## AuCuF2 (R3m, #160), under an applied pressure of 1.5 GPa
DFT (PBE) results
mean Fermi velocity: 0.953 10⁵ m/s
largest spin moment on one atom: 0.186 μB

## alpha-MnTe (P63/mmc), -3% biaxial strain in the (0001) plane
DFT (PBE) results
mean Fermi velocity: 3.501 10⁵ m/s
largest spin moment on one atom: 3.784 μB
mean in-plane stress, positive in tension: -2.311 GPa
observed: unstrained MnTe (NiAs type, P63/mmc): ordered moment = 5 μB (for Mn)

## hcp Ir (P63/mmc), at 5 GPa
DFT (PBEsol) results
remark: doubtful
mean Fermi velocity: 5.506 10⁵ m/s

## VPt3 (Pm-3m, #221)
DFT (r2SCAN) results
remark: doubtful
mean Fermi velocity: 3.121 10⁵ m/s

## WSi (Cmmm, #65)
DFT (LDA) results
remark: doubtful
mean Fermi velocity: 8.173 10⁵ m/s

## hcp vanadium
LDA+SOC results
remark: doubtful
mean Fermi velocity: 3.146 10⁵ m/s

## Au3Cd (Pm-3m, #221)
DFT (PBE) results
remark: doubtful
mean Fermi velocity: 11.26 10⁵ m/s

## AgGaOTe (R3m, #160), under an applied pressure of 2 GPa
DFT (PBE) results
remark: doubtful
mean Fermi velocity: 6.381 10⁵ m/s

## In3Ga (Cmmm, #65)
SCAN results
remark: doubtful
mean Fermi velocity: 12.07 10⁵ m/s

## B11 TiAu
DFT (PBEsol) results
remark: doubtful
mean Fermi velocity: 4.246 10⁵ m/s

## InGaNAs (P3m1, #156)
DFT (PBE) results
remark: doubtful
mean Fermi velocity: 3.498 10⁵ m/s

## CuAlO2 (P3m1)
PBE+D3(BJ) results
mean Fermi velocity: 1.105 10⁵ m/s

## TiCo2Hg (Fm-3m)
DFT (LDA) results
mean Fermi velocity: 3.098 10⁵ m/s

## Cd2SSe (P4/mmm, #123)
DFT (LDA) results
mean Fermi velocity: 3.922 10⁵ m/s

## PdAu2Sn (P3m1), at 8 GPa
revTPSS results
remark: doubtful
mean Fermi velocity: 7.228 10⁵ m/s

## SrInSi2 (P4/mmm, #123), under an applied pressure of 0.5 GPa
DFT (PBE) results
remark: doubtful
mean Fermi velocity: 7.360 10⁵ m/s

## PdAu (R-3m, #166), [1-100] axis strained uniaxially by +2.4%
DFT (PBE) results
mean Fermi velocity: 4.824 10⁵ m/s
energy relative to the unstrained cell: 2.742 meV/atom
uniaxial stress, positive in tension: 2.203 GPa

## PbVN2 (R-3m, #166)
DFT (PBEsol) results
mean Fermi velocity: 4.500 10⁵ m/s

## PbSnBi2 (P3m1, #156), (0001) plane strained biaxially by +0.75%
DFT (LDA) results
remark: doubtful
mean Fermi velocity: 5.559 10⁵ m/s

## α-aluminum
DFT (r2SCAN) results
remark: doubtful
mean Fermi velocity: 14.84 10⁵ m/s

## AuGaOS (P3m1, #156), cell parameters taken from AgGaOS
DFT (PBEsol) results
remark: doubtful
mean Fermi velocity: 2.432 10⁵ m/s

## hcp zinc, under an applied pressure of 10 GPa
DFT (PBE) results
remark: doubtful
mean Fermi velocity: 14.26 10⁵ m/s

## CdSnS2 (P4mm, #99)
DFT (LDA) results
mean Fermi velocity: 3.970 10⁵ m/s

## MnCoPtCu (Pmmm, #47)
revPBE results
remark: doubtful
mean Fermi velocity: 2.859 10⁵ m/s

## rock salt holmium arsenide, (110) plane strained biaxially by +1.5%
revTPSS results
remark: not the ground state
mean Fermi velocity: 1.354 10⁵ m/s
largest spin moment on one atom: 3.739 μB

## GdYO2 (R3m, #160)
DFT (PBE) results
mean Fermi velocity: 1.627 10⁵ m/s
largest spin moment on one atom: 6.896 μB

## Nb3Zn (Pmm2, #25)
DFT (PBE) results
remark: doubtful
mean Fermi velocity: 3.023 10⁵ m/s

## cubic chromium nitride
revPBE results
remark: not the ground state
mean Fermi velocity: 2.146 10⁵ m/s
spin polarisation near the Fermi level: 73.57 %
largest spin moment on one atom: 2.361 μB
observed: ordered moment = 2.4 μB (for Cr, in the orthorhombic phase below the Néel point, by neutron diffraction)

## GePb3 (P-4m2, #115)
SCAN results
remark: doubtful
mean Fermi velocity: 5.884 10⁵ m/s

## hcp Co (P63/mmc)
DFT (PBE) results
remark: doubtful
mean Fermi velocity: 3.340 10⁵ m/s

## Cu2InSb (P4/mmm), on the lattice of Ag2InSb
DFT (PBEsol) results
mean Fermi velocity: 9.056 10⁵ m/s

## B2 AlCo (Pm-3m, #221)
DFT (PBEsol) results
remark: doubtful
mean Fermi velocity: 2.829 10⁵ m/s